Calculated properties

With DFT-PBE, we obtain for hexagonal RuCu [P6̄m2, no. 187] a near-Fermi-level density of states (DOS, window half-width ≈ 0.2 eV) of 1.231 states/eV per atom and a Fermi velocity averaged over the Fermi surface of 3.699 10⁵ m/s.
Calculations on antifluorite Mg₂Sn (P = 2 GPa) with PW91 yield a near-Fermi-level density of states (DOS, window half-width ≈ 0.2 eV) of 0.070 states/eV per atom.
With DFT-PBE, we obtain for cubic LiPdAl₂ [Fm3̄m, no. 225] a near-Fermi-level density of states (DOS, window half-width ≈ 0.2 eV) of 0.226 states/eV per atom and a Fermi velocity averaged over the Fermi surface of 10.72 10⁵ m/s.
With DFT (r2SCAN), we obtain for hexagonal MnB₂ [P6/mmm, no. 191] (remark: not the ground state) a near-Fermi-level density of states (DOS, window half-width ≈ 0.2 eV) of 0.409 states/eV per atom, a Fermi velocity averaged over the Fermi surface of 3.302 10⁵ m/s, an electron spin polarization in an energy window around E_F of 50.83 % and a largest single-site spin moment (m_max) of 2.973 Bohr magnetons. In experiments on it, the ordered moment is 2.6 μB (powder, for Mn, neutron diffraction).